PBEsol run on hcp iridium (P6_3/mmc) finished: density of states within about 0.2 eV of the Fermi energy = 1.154 states/eV per atom, Hill-averaged shear modulus GH = 159.7 GPa, VRH-averaged elastic modulus E = 421.1 GPa, structural energy difference ΔE relative to the fcc phase = 77.68 meV per atom; vs experimental value: Ir (Fm-3m): shear modulus 209 GPa (polycrystal, 298 K); Ir (fcc, Fm-3m): Young's modulus 515 GPa
BLYP run on Co6 Ti1 W1 (P4/mmm) finished: density of states within about 0.2 eV of the Fermi energy = 0.884 states/eV per atom
GFN1-xTB (tight binding) run on Bi3 Sb1 Se1 Te5 (Pm), -2.4% uniaxial strain along [100] finished: mean atomic volume = 29 Å³ per atom
PET-OMat-S (machine-learned potential) run on Cr (Im-3m) finished: mean atomic volume = 12 Å³ per atom; vs experimental value: volume 11.99 Å³/atom (diffraction)
PBE+U run on Ag4 O6 Os1 V1 (C2) finished: magnetic moment per atom = 0.3 μB/atom
rev-vdW-DF2 run on Ge2 Mn1 Se4, two-dimensional (2D) nanosheet finished: work function Φ = 5.3 eV
PBEsol run on Al1 As1 Ga1 P1 (R3m) finished: lattice parameter a = 3.934 angstrom, unit cell dimension c = 19.27 angstrom, ρ_calc = 3.909 g cm⁻³, nearest-neighbor distance averaged over all atoms = 2.385 angstrom, minimum first-shell coordination distance d_min of Ga = 2.362 angstrom, longest Ga bond length in the first coordination shell = 2.428 angstrom
PBE+D3(BJ) run on Au1 I1 P1 Sb1 (Pmc2_1), at 4 GPa finished: mean atomic volume = 23 Å³ per atom
MACE-MPA-0 (machine-learned potential) run on Mg1 Se4 Zn3 (Cm) finished: E_form = -0.8 eV/atom
PBEsol run on Br1 Cl3 K4 (R-3m), +3% biaxial strain in the (0001) plane, other dimensions held finished: effective mass of electrons = 0.43 m₀
r2SCAN run on Co1 Mo1 Ti1 (Ima2) finished: mean atomic volume = 14 Å³ per atom
PBE run on Ga3 In1 P6 Sb2 (P-4m2), on the lattice of InGa3Al2P6 finished: density of states within about 0.4 eV of the Fermi energy = 0.425 states/eV per atom
MACE-MPA-0 (machine-learned potential) run on Co1 Cu1 (I4_1/amd) finished: E_form = 0.2 eV/atom
PET-OMat-S (machine-learned potential) run on silver chromium disulfide (R3m), -1% biaxial strain in the (0001) plane finished: lowest zone-centre optic mode frequency (negative when imaginary) = 29.01 cm⁻¹
rev-vdW-DF2 run on disilicon trioxide (Cmcm) finished: ρ_calc = 3.210 g cm⁻³, nearest-neighbor distance averaged over all atoms = 1.793 angstrom, lattice parameter a = 2.631 angstrom, lattice constant b = 11.64 angstrom, unit cell dimension c = 7.039 angstrom, average distance from the Si site to the atoms in its nearest-neighbour shell = 2.126 angstrom
PBE run on Ca2 O6 Ti1 Zr1 (Pmm2) finished: lowest zone-centre optic mode frequency (negative when imaginary) = 73.52 cm⁻¹, average ε∞ = 4.418, orientationally averaged refractive index in the long-wavelength limit = 2.102
PBE run on B4 Mn1 Ta1 (R3m) finished: magnetic moment per atom = 0.2 μB/atom
PBE run on dirubidium trisulfide (Cmc2_1), -0.5% biaxial strain in the (100) plane finished: hole effective mass mh* harmonically averaged over directions = 3.380 m₀, strain energy = 0.121 meV per atom, ⟨σ∥⟩ (tension positive) = -0.114 GPa
B3LYP run on C3 Ge5 (P-43m), +2% uniaxial strain along [001], other dimensions held finished: computed Eg = 0.5 eV
PBE0@PBE run on Al1 Ga4 In1 P6 (P3m1) finished: computed Eg = 2.4 eV
AM05 run on CdCuS2 (P3m1) finished: mean atomic volume = 21 Å³ per atom
PBE0@PBE run on Bi1 Ga1 O4 (P3_121) finished: computed lowest direct band-gap energy E_dir = 3.114 eV
PBE run on Bi1 Cd2 (P6_3/mmc), at 6 GPa finished: mean atomic volume = 24 Å³ per atom
PBEsol run on Al2 As3 In4 N3 (Pmm2), -2% biaxial strain in the (001) plane (remark: doubtful) finished: strain energy = 4.383 meV per atom